Relaxed structures from a DFT study of Re on Zr's site in Pb2ZrTiO6 (R3m)

They can include metastable forms and reference structures, such as a clean host or a free molecule. Learned potentials proposed many of the starting structures, and made any amorphous part.

A periodic cell (O78Pb26ReTi13Zr12, charge -2, atomic moments summing to 1 μB), relaxed in r2SCAN:
130
Lattice="11.4679 -3.3105 4.7477 8.6009 1.6552 -9.4954 2.867 8.2762 9.4954" pbc="T T T"
O 9.987 2.442 -7.626
Ti 8.642 1.684 -6.264
O 10.058 0.849 -5.311
O 15.795 0.824 -5.299
O 7.203 0.858 -5.309
O 12.914 0.858 -5.319
O 8.635 3.337 -5.333
Pb 11.569 3.316 -4.782
Zr 11.52 0.029 -3.892
Zr 17.239 0.031 -3.89
Zr 8.647 4.991 -3.887
O 13.026 -0.855 -2.877
O 15.721 -0.862 -2.874
O 18.756 -0.857 -2.874
O 5.77 1.754 -2.857
O 17.25 1.78 -2.878
O 7.155 4.064 -2.87
O 10.116 4.065 -2.851
O 12.845 4.112 -2.872
O 11.469 1.76 -2.85
Pb 8.672 1.711 -2.44
Pb 14.365 1.702 -2.432
Pb 11.505 6.637 -2.428
Ti 14.371 -1.63 -1.509
Ti 5.799 3.334 -1.513
Ti 11.474 3.323 -1.497
Ti 17.238 3.327 -1.518
O 2.906 0.032 -0.586
O 14.387 0.019 -0.577
O 4.303 2.493 -0.572
O 12.963 2.485 -0.573
O 15.82 2.481 -0.577
O 18.676 2.498 -0.578
O 11.497 5.022 -0.576
O 17.221 4.983 -0.582
O 10.076 7.478 -0.584
O 12.93 7.49 -0.571
O 8.612 0.008 -0.47
O 7.17 2.5 -0.478
O 10.1 2.521 -0.462
Pb 17.233 0.013 -0.03
Pb 5.799 0.058 -0.044
Pb 11.441 0.087 -0.027
Pb 8.654 4.934 -0.025
Pb 14.367 4.987 -0.029
Re 8.62 1.685 0.741
Zr 2.898 1.699 0.85
Zr 14.37 1.679 0.864
Zr 11.509 6.646 0.867
O 11.459 -1.521 1.857
O 4.4 0.792 1.858
O 7.148 0.833 1.93
O 10.068 0.788 1.876
O 12.837 0.813 1.869
O 15.884 0.778 1.869
O 2.882 3.439 1.87
O 8.582 3.379 1.899
O 14.382 3.428 1.861
O 20.116 3.418 1.866
O 9.987 5.749 1.858
O 13.015 5.749 1.86
O 18.738 5.726 1.866
O 7.286 5.756 1.857
O 15.711 5.771 1.864
O 11.472 8.397 1.877
Pb 14.418 -1.621 2.322
Pb 8.701 -1.437 2.266
Pb 5.917 3.276 2.284
Pb 11.453 3.315 2.287
Pb 17.248 3.36 2.315
Pb 8.651 8.294 2.316
Pb 14.444 8.361 2.319
Ti 5.837 0.064 3.167
Ti 11.489 0.052 3.2
Ti 8.642 4.944 3.197
Ti 14.366 4.994 3.232
Ti 20.108 5.013 3.245
O 10.053 -0.815 4.186
O 12.899 -0.809 4.17
O 5.727 1.705 4.19
O 11.457 1.693 4.165
O 17.227 1.692 4.167
O 10.069 4.145 4.164
O 4.325 4.186 4.197
O 7.177 4.178 4.195
O 12.925 4.154 4.153
O 15.803 4.16 4.16
O 18.664 4.158 4.16
O 8.642 6.638 4.168
O 14.346 6.636 4.179
O 20.106 6.621 4.196
Pb 11.496 -3.27 4.714
Pb 8.681 1.683 4.683
Pb 14.406 1.675 4.711
Pb 5.781 6.617 4.713
Pb 11.517 6.656 4.718
Pb 17.265 6.702 4.705
Zr 5.776 3.33 5.615
Zr 11.519 3.345 5.614
Zr 17.244 3.344 5.611
Zr 8.64 8.281 5.606
O 7.281 2.446 6.629
O 9.986 2.465 6.61
O 13.016 2.454 6.611
O 15.708 2.47 6.603
O 5.759 5.095 6.627
O 11.5 5.099 6.611
O 17.248 5.087 6.619
O 4.417 7.424 6.615
O 7.114 7.432 6.619
O 10.162 7.45 6.64
O 12.84 7.471 6.632
Pb 11.517 0.036 7.054
Pb 8.658 4.981 7.07
Pb 14.369 4.992 7.071
Ti 14.393 1.668 7.99
Ti 5.769 6.643 7.99
Ti 11.509 6.686 7.993
O 12.942 0.842 8.917
O 14.368 3.345 8.903
O 7.197 5.814 8.917
O 10.039 5.802 8.922
O 12.947 5.813 8.913
O 15.804 5.811 8.913
O 18.68 5.823 8.923
Pb 11.517 3.349 9.468
Zr 8.652 4.995 10.36
Zr 14.376 4.996 10.363
O 12.85 4.104 11.35
O 8.607 6.744 11.359

A periodic cell (O36Pb12ReTi6Zr5, charge +2, atomic moments summing to 0.9 μB), relaxed in r2SCAN with forces of up to 0.25 eV/Å left:
60
Lattice="5.7339 -6.621 -4.7477 -2.867 8.2762 -4.7477 5.7339 6.621 4.7477" pbc="T T T"
O 4.268 2.541 -7.742
Ti 2.817 1.59 -6.225
O 5.736 -1.693 -5.306
O 4.29 0.829 -5.339
O 2.837 3.299 -5.301
O 1.402 5.801 -5.295
O 4.26 5.827 -5.305
O 7.109 5.757 -5.305
Pb 0.085 3.302 -4.788
Pb 5.796 3.258 -4.846
Zr 5.758 -0.023 -3.894
Zr 2.885 4.943 -3.879
Zr 8.623 4.935 -3.909
O 1.275 9.143 -3.059
O 7.254 -0.91 -2.876
O 4.175 -0.809 -2.853
O 5.678 1.752 -2.863
O 8.557 6.716 -2.884
O 2.764 6.764 -2.889
O 4.113 9.092 -2.872
O 7.278 9.074 -2.852
O 1.32 4.108 -2.85
O 4.384 4.143 -2.821
O 7.068 4.104 -2.847
Pb 5.778 -3.392 -2.458
Pb 2.93 1.551 -2.53
Pb 5.833 6.381 -2.501
Pb 0.076 6.556 -2.462
Pb 8.633 1.734 -2.44
Ti 2.885 -1.661 -1.492
Ti 8.598 -1.615 -1.482
Ti -0.011 3.283 -1.517
Ti 5.714 3.259 -1.49
Ti 2.96 8.215 -1.476
O 7.149 2.467 -0.558
O 5.738 4.952 -0.554
O 1.385 7.478 -0.611
O 2.771 9.903 -0.582
O 4.291 12.381 -0.559
O 2.794 0.041 -0.53
O 8.555 -0.026 -0.531
O 1.507 2.417 -0.508
O 10.049 2.439 -0.542
O 4.23 2.483 -0.502
O 4.258 7.428 -0.5
O 7.184 7.428 -0.515
Pb 5.833 -0.095 -0.127
Pb 2.883 4.939 -0.074
Pb 8.608 4.937 -0.043
Re 2.832 1.644 0.767
Zr 8.599 1.634 0.915
Zr 5.725 6.581 0.901
O 2.736 3.253 1.754
O 8.577 3.405 1.895
O 4.202 5.65 1.89
O 7.226 5.715 1.91
O 5.751 8.349 1.906
O 4.347 10.634 1.919
Pb 5.811 3.326 2.29
Pb 5.729 6.586 4.68

A periodic cell (O78Pb26ReTi13Zr12, charge +2, atomic moments summing to 0.9 μB), relaxed in r2SCAN:
130
Lattice="11.4679 -3.3105 4.7477 8.6009 1.6552 -9.4954 2.867 8.2762 9.4954" pbc="T T T"
O 9.99 2.38 -7.642
Ti 8.628 1.645 -6.273
O 7.171 0.827 -5.351
O 10.046 0.791 -5.342
O 12.93 0.807 -5.324
O 8.617 3.29 -5.344
Pb 11.478 3.31 -4.792
Zr 11.488 -0.029 -3.882
Zr 17.232 0.004 -3.927
Zr 8.614 4.946 -3.888
O 13.008 -0.899 -2.893
O 15.717 -0.886 -2.897
O 18.738 -0.907 -2.917
O 5.742 1.722 -2.879
O 11.448 1.729 -2.876
O 17.218 1.737 -2.9
O 7.104 4.041 -2.887
O 10.133 4.068 -2.892
O 12.826 4.058 -2.886
Pb 8.654 1.608 -2.514
Pb 14.399 1.647 -2.454
Pb 11.506 6.554 -2.456
Ti 14.36 -1.68 -1.525
Ti 5.728 3.308 -1.544
Ti 11.487 3.269 -1.515
Ti 17.217 3.284 -1.529
O 2.905 -0.026 -0.583
O 8.564 0.019 -0.558
O 14.308 -0.019 -0.581
O 4.363 2.425 -0.577
O 7.287 2.402 -0.566
O 15.779 2.437 -0.583
O 18.647 2.45 -0.594
O 9.989 2.481 -0.557
O 12.909 2.463 -0.582
O 11.482 4.945 -0.601
O 17.215 4.939 -0.585
O 10.042 7.419 -0.583
O 12.912 7.43 -0.577
Pb 11.616 -0.102 -0.156
Pb 5.759 -0.062 -0.102
Pb 17.256 -0.015 -0.073
Pb 14.361 4.923 -0.051
Pb 8.634 4.954 -0.102
Re 8.603 1.637 0.736
Zr 2.921 1.618 0.882
Zr 14.354 1.621 0.877
Zr 11.469 6.573 0.86
Zr 17.215 6.604 0.867
O 9.945 0.866 1.634
O 7.185 0.889 1.708
O 8.533 3.239 1.707
O 11.415 -1.516 1.819
O 12.747 0.791 1.823
O 9.955 5.638 1.834
O 7.281 5.663 1.846
O 15.865 0.739 1.901
O 4.461 0.763 1.855
O 2.895 3.38 1.864
O 14.339 3.38 1.859
O 20.085 3.39 1.859
O 13.002 5.726 1.862
O 15.699 5.719 1.869
O 18.718 5.708 1.863
O 11.48 8.334 1.858
Pb 14.477 -1.808 2.275
Pb 8.635 -1.742 2.271
Pb 5.782 3.269 2.281
Pb 11.538 3.31 2.278
Pb 17.238 3.334 2.294
Pb 14.274 8.216 2.282
Pb 8.627 8.359 2.271
Ti 5.7 -0.053 3.246
Ti 14.362 4.941 3.238
Ti 20.09 4.936 3.23
Ti 8.611 5.004 3.243
Ti 11.588 -0.073 3.251
O 7.202 -0.811 4.119
O 10.038 -0.81 4.097
O 5.764 1.637 4.14
O 11.441 1.627 4.109
O 7.183 4.111 4.146
O 10.023 4.08 4.117
O 12.909 4.108 4.148
O 12.932 -0.853 4.186
O 17.248 1.602 4.176
O 4.308 4.124 4.169
O 15.788 4.099 4.165
O 18.647 4.108 4.162
O 8.628 6.59 4.163
O 14.337 6.597 4.165
O 20.069 6.603 4.151
Pb 8.634 1.631 4.651
Pb 14.371 1.655 4.718
Pb 5.725 6.572 4.708
Pb 11.511 6.594 4.701
Pb 17.234 6.585 4.705
Zr 5.759 3.272 5.596
Zr 11.468 3.285 5.586
Zr 17.238 3.278 5.621
Zr 8.633 8.254 5.601
O 7.261 2.408 6.615
O 9.959 2.417 6.606
O 12.989 2.401 6.585
O 15.693 2.426 6.605
O 5.739 5.05 6.596
O 11.479 5.046 6.602
O 17.24 5.039 6.614
O 4.395 7.405 6.617
O 7.079 7.421 6.601
O 10.146 7.393 6.604
O 12.822 7.401 6.618
Pb 11.487 0.004 7.038
Pb 8.63 4.9 7.046
Pb 14.344 4.905 7.041
Ti 14.36 1.622 7.979
Ti 5.749 6.575 7.986
Ti 11.479 6.598 7.976
O 12.913 0.807 8.902
O 14.344 3.303 8.906
O 7.186 5.767 8.905
O 10.041 5.769 8.899
O 12.905 5.785 8.899
O 15.759 5.816 8.911
O 18.66 5.793 8.904
Pb 11.48 3.277 9.436
Pb 2.902 8.212 9.447
Zr 14.342 4.947 10.365
O 8.674 6.733 11.335
O 12.808 4.099 11.358

A periodic cell (O36Pb12ReTi6Zr5, charge +2, atomic moments summing to 1 μB), relaxed in r2SCAN with forces of up to 0.14 eV/Å left:
60
Lattice="5.7339 -6.621 -4.7477 -2.867 8.2762 -4.7477 5.7339 6.621 4.7477" pbc="T T T"
O 4.261 2.368 -7.591
Ti 2.944 1.674 -6.29
O 7.072 5.644 -5.318
O 4.313 5.672 -5.318
O 5.629 -1.748 -5.218
O 4.174 0.716 -5.202
O 2.757 3.209 -5.21
O 1.363 5.722 -5.237
Pb 5.966 3.44 -5.059
Pb 3.112 -1.515 -4.981
Pb 0.236 3.441 -4.982
Zr 5.831 0.035 -3.902
Zr 2.954 5.017 -3.915
Zr 8.69 4.987 -3.947
O 1.294 9.004 -2.963
O 7.179 -1.029 -2.797
O 4.222 -0.936 -2.796
O 1.308 4.03 -2.844
O 7.038 4.07 -2.831
O 8.469 6.639 -2.806
O 2.711 6.653 -2.756
O 4.167 9.002 -2.828
O 7.168 8.98 -2.815
O 5.581 1.666 -2.726
Pb 3.088 1.818 -2.666
O 4.225 3.981 -2.706
Pb 5.741 -3.092 -2.551
Pb 8.89 1.799 -2.602
Pb 0.213 6.733 -2.589
Pb 6.02 6.791 -2.614
Ti 5.847 3.36 -1.621
Ti 2.888 -1.619 -1.537
Ti 8.61 -1.557 -1.502
Ti 0.066 3.334 -1.544
Ti 2.974 8.249 -1.507
O 1.348 7.457 -0.566
O 8.589 -0.088 -0.465
O 1.373 2.357 -0.458
O 7.026 2.392 -0.467
O 10.005 2.408 -0.522
O 5.573 4.846 -0.464
O 7.119 7.394 -0.55
O 2.714 9.845 -0.509
O 4.295 12.36 -0.535
O 2.734 -0.019 -0.397
O 4.136 2.282 -0.436
O 4.171 7.364 -0.441
Pb 3.118 5.048 -0.285
Pb 0.021 0.182 -0.193
Pb 5.782 0.258 -0.188
Re 2.815 1.618 0.771
Zr 5.818 6.613 0.838
Zr 8.609 1.727 0.859
O 2.732 3.074 1.794
O 4.195 5.589 1.897
O 8.555 3.348 2.006
O 7.176 5.655 1.984
O 5.593 8.25 2
O 4.271 10.608 1.979
Pb 5.871 3.482 2.172

A periodic cell (O36Pb12ReTi6Zr5, charge +2, atomic moments summing to 1 μB), relaxed in r2SCAN with forces of up to 0.12 eV/Å left:
60
Lattice="5.7339 -6.621 -4.7477 -2.867 8.2762 -4.7477 5.7339 6.621 4.7477" pbc="T T T"
O 4.364 2.426 -7.713
Ti 2.816 1.628 -6.207
O 5.677 -1.67 -5.293
O 4.274 0.801 -5.298
O 2.881 3.3 -5.316
O 4.326 5.723 -5.346
O 7.118 5.723 -5.339
O 1.427 5.845 -5.294
Pb 2.959 -1.571 -4.82
Pb 5.728 3.378 -4.825
Pb 0.011 3.331 -4.736
Zr 5.774 0.019 -3.86
Zr 2.867 4.997 -3.881
Zr 8.591 5.012 -3.895
O 1.365 9.066 -2.968
O 7.246 -0.987 -2.866
O 8.576 6.741 -2.856
O 2.851 6.755 -2.875
O 7.286 9.079 -2.859
O 4.196 -0.833 -2.847
O 5.663 1.742 -2.828
O 1.34 4.094 -2.841
O 4.356 4.088 -2.839
O 7.086 4.065 -2.832
O 4.176 9.095 -2.846
Pb 3.003 1.707 -2.512
Pb 8.677 1.911 -2.479
Pb 5.747 -3.273 -2.444
Pb 5.732 6.592 -2.439
Pb 0.013 6.671 -2.44
Ti 2.873 -1.698 -1.543
Ti 8.594 -1.55 -1.466
Ti 0.041 3.313 -1.467
Ti 5.76 3.321 -1.487
Ti 2.922 8.271 -1.475
O 5.695 4.971 -0.561
O 1.437 7.412 -0.567
O 2.826 9.918 -0.562
O 8.578 -0.032 -0.484
O 2.853 0.14 -0.496
O 1.415 2.44 -0.484
O 4.273 2.432 -0.5
O 7.15 2.478 -0.529
O 10.01 2.484 -0.545
O 4.267 7.426 -0.528
O 7.162 7.444 -0.528
O 4.309 12.441 -0.526
Pb 5.778 0.079 -0.064
Pb 2.879 5.05 -0.112
Pb 0 0.072 -0.048
Re 2.869 1.615 0.776
Zr 8.615 1.68 0.906
Zr 5.74 6.605 0.934
O 2.843 3.17 1.686
O 8.602 3.432 1.936
O 4.202 5.624 1.879
O 7.228 5.726 1.938
O 5.689 8.364 1.909
O 4.32 10.667 1.901
Pb 5.753 3.361 2.301

A periodic cell (O36Pb12ReTi6Zr5, charge +2, net moment 1 μB), relaxed in HSE06 with forces of up to 0.12 eV/Å left:
60
Lattice="5.7339 -6.621 -4.7477 -2.867 8.2762 -4.7477 5.7339 6.621 4.7477" pbc="T T T"
O 4.272 2.598 -7.775
Ti 2.822 1.597 -6.192
O 5.834 -1.67 -5.313
O 4.306 0.872 -5.33
O 2.843 3.325 -5.306
O 1.355 5.817 -5.262
O 7.071 5.801 -5.265
O 4.238 5.87 -5.334
Pb 5.875 3.237 -4.808
Pb 0.181 3.316 -4.773
Zr 5.669 -0.025 -3.883
Zr 2.943 4.949 -3.855
Zr 8.667 4.94 -3.887
O 1.254 9.198 -3.081
O 7.26 -0.821 -2.904
O 5.824 1.76 -2.855
O 1.38 4.133 -2.876
O 7.107 4.158 -2.862
O 8.568 6.734 -2.872
O 2.79 6.78 -2.879
O 4.114 9.132 -2.868
O 4.211 -0.857 -2.809
O 0.13 1.747 -2.827
O 4.43 4.156 -2.798
O 7.262 9.084 -2.831
Pb 2.696 1.528 -2.524
Pb 8.382 1.617 -2.453
Pb 5.925 6.37 -2.498
Pb 5.821 -3.392 -2.442
Pb 0.157 6.559 -2.443
Ti 2.908 -1.652 -1.471
Ti 8.634 -1.611 -1.456
Ti -0.102 3.306 -1.529
Ti 5.662 3.264 -1.454
Ti 3 8.217 -1.453
O 7.177 2.506 -0.564
O 1.425 7.524 -0.618
O 2.786 9.941 -0.589
O 4.257 12.455 -0.565
O 8.52 0 -0.532
O 2.779 0.072 -0.526
O 1.589 2.457 -0.532
O 4.289 2.52 -0.473
O 10.107 2.494 -0.493
O 5.827 4.969 -0.534
O 4.279 7.467 -0.486
O 7.208 7.472 -0.507
Pb 5.853 -0.098 -0.101
Pb 2.752 4.936 -0.047
Pb 8.466 4.893 -0.019
Pb 2.909 14.834 -0.036
Re 2.823 1.683 0.759
Zr 8.624 1.632 0.924
Zr 5.671 6.582 0.922
O 2.715 3.283 1.756
O 8.5 3.413 1.91
O 4.205 5.688 1.935
O 7.255 5.812 1.888
O 4.405 10.687 1.938
Pb 5.879 3.26 2.296

A periodic cell (O36Pb12ReTi6Zr5, charge +1, net moment 2 μB), relaxed in HSE06 with forces of up to 0.22 eV/Å left:
60
Lattice="5.7339 -6.621 -4.7477 -2.867 8.2762 -4.7477 5.7339 6.621 4.7477" pbc="T T T"
O 4.293 2.598 -7.777
Ti 2.812 1.606 -6.196
O 5.813 -1.64 -5.323
O 4.308 0.884 -5.343
O 2.86 3.32 -5.318
O 1.364 5.8 -5.272
O 7.09 5.809 -5.253
O 4.252 5.854 -5.322
Pb 5.89 3.222 -4.848
Pb 0.128 3.339 -4.751
Zr 5.658 -0.019 -3.884
Zr 2.938 4.946 -3.866
Zr 8.678 4.935 -3.87
O 1.359 9.205 -2.995
O 7.246 -0.795 -2.901
O 5.806 1.772 -2.869
O 1.382 4.12 -2.89
O 7.094 4.178 -2.855
O 8.58 6.74 -2.879
O 2.797 6.765 -2.874
O 4.13 9.128 -2.86
O 7.276 9.077 -2.851
O 4.207 -0.869 -2.831
O 4.421 4.16 -2.798
Pb 5.872 -3.389 -2.454
Pb 2.66 1.539 -2.498
Pb 5.903 6.364 -2.503
Pb 8.404 1.531 -2.437
Pb 0.141 6.606 -2.449
Ti 2.901 -1.659 -1.468
Ti 8.638 -1.678 -1.483
Ti -0.061 3.3 -1.493
Ti 5.668 3.262 -1.482
Ti 2.979 8.222 -1.461
O 1.531 2.531 -0.55
O 7.155 2.496 -0.566
O 1.41 7.548 -0.612
O 2.802 9.946 -0.568
O 4.266 12.446 -0.565
O 2.835 0.032 -0.526
O 8.544 0.001 -0.549
O 4.271 2.52 -0.486
O 10.097 2.505 -0.5
O 5.814 4.966 -0.539
O 4.271 7.477 -0.493
O 7.204 7.47 -0.519
Pb 5.772 -0.057 -0.049
Pb 2.737 4.872 -0.03
Pb 8.475 4.877 -0.001
Pb 2.896 14.83 -0.037
Re 2.854 1.66 0.757
Zr 8.623 1.618 0.907
Zr 5.666 6.579 0.906
O 2.756 3.366 1.832
O 8.499 3.404 1.883
O 4.211 5.728 1.945
O 7.257 5.825 1.884
O 5.847 8.367 1.906
O 4.423 10.7 1.918
Pb 5.817 3.199 2.291

A periodic cell (O36Pb12ReTi6Zr5, net moment 3 μB), relaxed in HSE06:
60
Lattice="5.7339 -6.621 -4.7477 -2.867 8.2762 -4.7477 5.7339 6.621 4.7477" pbc="T T T"
O 4.27 2.468 -7.701
Ti 2.864 1.647 -6.218
O 5.799 -1.693 -5.265
O 4.308 0.854 -5.324
O 2.88 3.315 -5.32
O 1.364 5.788 -5.259
O 4.285 5.802 -5.32
O 7.097 5.759 -5.3
Pb 5.876 3.323 -4.806
Pb 0.112 3.317 -4.737
Zr 5.679 -0.008 -3.869
Zr 2.912 4.962 -3.854
Zr 8.69 4.965 -3.875
O 7.255 -0.841 -2.887
O 5.798 1.765 -2.851
O 1.411 4.035 -2.876
O 7.113 4.144 -2.886
O 2.826 6.74 -2.867
O 8.545 6.727 -2.876
O 1.371 9.036 -2.937
O 4.149 9.112 -2.867
O 7.26 9.086 -2.859
O 4.213 -0.875 -2.827
O 4.424 4.134 -2.818
Pb 5.931 -3.398 -2.469
Pb 2.593 1.565 -2.526
Pb 5.923 6.431 -2.478
Pb 0.115 6.898 -2.487
Pb 8.463 1.649 -2.412
Ti 2.915 -1.662 -1.48
Ti 8.614 -1.644 -1.473
Ti -0.043 3.345 -1.469
Ti 5.66 3.257 -1.49
Ti 2.938 8.251 -1.47
O 8.585 -0.018 -0.554
O 1.439 2.465 -0.552
O 7.182 2.493 -0.584
O 5.827 4.97 -0.571
O 1.429 7.492 -0.577
O 2.812 9.937 -0.576
O 4.264 12.433 -0.588
O 2.846 0.009 -0.53
O 4.334 2.499 -0.463
O 10.05 2.49 -0.547
O 4.269 7.475 -0.525
O 7.209 7.487 -0.544
Pb 0.036 0.03 -0.004
Pb 5.688 0.018 0.01
Pb 2.734 4.901 -0.004
Pb 8.498 4.907 -0.005
Re 2.856 1.663 0.719
Zr 8.608 1.645 0.905
Zr 5.664 6.578 0.877
O 2.735 3.325 1.815
O 8.513 3.419 1.876
O 4.218 5.671 1.899
O 7.259 5.822 1.867
O 5.825 8.337 1.881
O 4.414 10.679 1.897
Pb 5.75 3.262 2.317

A periodic cell (O36Pb12ReTi6Zr5, charge -1, net moment 2 μB), relaxed in HSE06 with forces of up to 0.19 eV/Å left:
60
Lattice="5.7339 -6.621 -4.7477 -2.867 8.2762 -4.7477 5.7339 6.621 4.7477" pbc="T T T"
O 4.191 2.462 -7.578
Ti 2.956 1.706 -6.278
O 5.718 -1.697 -5.28
O 4.257 0.828 -5.296
O 2.785 3.289 -5.264
O 1.375 5.783 -5.263
O 4.283 5.775 -5.289
O 7.109 5.751 -5.314
Pb 0.186 3.287 -4.785
Pb 5.876 3.349 -4.812
Pb 2.889 -1.647 -4.729
Zr 5.734 0.012 -3.889
Zr 8.688 4.948 -3.883
Zr 2.906 4.986 -3.875
O 1.358 8.998 -2.951
O 4.207 -0.878 -2.863
O 7.21 -0.91 -2.873
O 5.683 1.734 -2.859
O 1.37 4.041 -2.86
O 7.07 4.099 -2.909
O 8.507 6.694 -2.882
O 7.204 9.029 -2.871
O 4.138 9.08 -2.878
O 4.321 4.038 -2.826
O 2.763 6.728 -2.848
Pb 5.954 -3.257 -2.482
Pb 0.185 6.861 -2.528
Pb 8.651 1.708 -2.401
Pb 2.912 1.752 -2.447
Pb 6.004 6.582 -2.445
Ti 8.633 -1.662 -1.505
Ti 2.897 -1.633 -1.479
Ti 5.708 3.292 -1.487
Ti 0.013 3.351 -1.488
Ti 2.945 8.257 -1.472
O 8.602 -0.036 -0.572
O 10.022 2.446 -0.571
O 7.153 2.455 -0.593
O 5.756 4.97 -0.587
O 1.392 7.483 -0.578
O 7.142 7.46 -0.57
O 2.769 9.922 -0.591
O 4.236 12.394 -0.586
O 2.817 -0.06 -0.504
O 1.398 2.496 -0.51
O 4.313 2.507 -0.493
O 4.246 7.481 -0.516
Pb 0.035 0.036 -0.009
Pb 5.672 0.064 0.002
Pb 2.88 4.888 0.043
Re 2.824 1.642 0.731
Zr 8.605 1.655 0.878
Zr 5.76 6.614 0.872
O 2.735 3.37 1.861
O 8.522 3.387 1.868
O 4.225 5.701 1.877
O 7.24 5.735 1.88
O 5.759 8.339 1.888
O 4.354 10.634 1.903
Pb 5.779 3.304 2.308

A periodic cell (O36Pb12ReTi6Zr5, charge -2, net moment 1 μB), relaxed in HSE06:
60
Lattice="5.7339 -6.621 -4.7477 -2.867 8.2762 -4.7477 5.7339 6.621 4.7477" pbc="T T T"
O 4.31 2.38 -7.619
Ti 2.806 1.647 -6.232
O 5.694 -1.677 -5.295
O 4.293 0.824 -5.321
O 2.905 3.291 -5.329
O 4.335 5.734 -5.32
O 1.469 5.784 -5.337
O 7.19 5.761 -5.313
Pb 5.646 3.336 -4.787
Pb 2.879 -1.664 -4.715
Zr 5.757 -0.039 -3.907
Zr 2.769 4.983 -3.885
Zr 8.585 4.956 -3.88
O 7.224 -0.916 -2.854
O 4.193 -0.84 -2.884
O 5.623 1.711 -2.876
O 7.136 4.019 -2.906
O 4.324 4.08 -2.933
O 8.701 6.699 -2.862
O 4.258 9.023 -2.878
O 7.312 9.031 -2.878
O 1.37 4.037 -2.824
O 2.946 6.697 -2.843
O 1.54 9.078 -2.83
Pb -0.205 6.781 -2.484
Pb 5.795 -3.332 -2.413
Pb 3.048 1.705 -2.419
Pb 8.628 1.691 -2.381
Pb 5.487 6.646 -2.419
Ti 5.75 3.342 -1.557
Ti 8.6 -1.693 -1.498
Ti 2.852 -1.638 -1.482
Ti 0.067 3.292 -1.474
Ti 2.758 8.292 -1.547
O 8.641 -0.076 -0.561
O 10.058 2.432 -0.585
O 5.669 5.002 -0.574
O 4.325 7.502 -0.568
O 2.947 9.944 -0.581
O 4.332 12.404 -0.564
O 2.885 -0.068 -0.5
O 7.219 2.338 -0.546
O 4.251 2.388 -0.484
O 1.398 2.481 -0.464
O 1.428 7.485 -0.543
O 7.209 7.454 -0.539
Pb 0.068 0.045 0.012
Pb 5.734 0.171 -0.033
Pb 2.905 4.812 0.046
Pb 5.58 9.864 -0.011
Re 2.865 1.606 0.762
Zr 8.619 1.652 0.87
Zr 5.729 6.605 0.877
O 2.93 3.35 1.883
O 8.669 3.387 1.854
O 4.222 5.709 1.871
O 7.236 5.707 1.866
O 5.717 8.351 1.882
O 4.381 10.68 1.86
Pb 5.613 3.265 2.317

A periodic cell (O36Pb12ReTi6Zr5, charge -3), relaxed in HSE06 with forces of up to 0.15 eV/Å left:
60
Lattice="5.7339 -6.621 -4.7477 -2.867 8.2762 -4.7477 5.7339 6.621 4.7477" pbc="T T T"
O 4.304 2.382 -7.623
Ti 2.864 1.661 -6.226
O 7.129 5.715 -5.37
O 4.299 0.854 -5.29
O 2.973 3.273 -5.308
O 1.425 5.565 -5.316
O 4.352 5.726 -5.348
O 5.538 -1.634 -5.226
O 0.008 7.823 -4.991
Pb 2.894 -1.695 -4.727
Pb 0.005 3.328 -4.728
Pb 5.715 3.312 -4.75
Zr 5.701 -0.009 -3.851
Zr 2.848 4.946 -3.887
Zr 8.599 5.016 -3.94
O 7.225 -0.951 -2.877
O 7.146 4.035 -2.92
O 2.872 6.702 -2.911
O 8.653 6.697 -2.889
O 1.423 8.976 -2.883
O 4.185 9.093 -2.894
O 7.291 9.084 -2.881
O 5.682 1.748 -2.816
O 1.338 4.1 -2.84
O 4.442 4.195 -2.848
O 4.197 -0.799 -2.731
Pb 6.115 -3.449 -2.544
Pb 8.615 1.905 -2.457
Pb -0.038 6.947 -2.522
Pb 2.618 11.401 -2.501
Pb 5.677 6.608 -2.391
Pb 2.855 1.503 -2.288
Ti 8.599 -1.586 -1.489
Ti 5.731 3.342 -1.485
Ti -0.001 3.404 -1.453
Ti 2.831 8.231 -1.493
Ti 2.902 -1.822 -1.449
O 8.603 -0.058 -0.558
O 7.226 2.515 -0.602
O 9.971 2.487 -0.609
O 5.862 5.063 -0.592
O 4.294 7.45 -0.588
O 7.178 7.492 -0.574
O 2.769 9.859 -0.609
O 4.298 12.171 -0.632
O 1.437 7.423 -0.526
O 1.288 2.711 -0.411
O 4.434 2.697 -0.433
Pb 5.504 0.09 -0.01
Pb 0.254 0.152 -0.037
Pb 2.869 4.843 0.018
Re 2.86 1.574 0.524
Zr 8.614 1.628 0.873
Zr 5.759 6.611 0.928
O 2.829 3.281 1.726
O 8.608 3.41 1.792
O 4.226 5.665 1.847
O 4.305 10.604 1.817
O 5.751 8.337 1.936
O 7.253 5.81 1.984
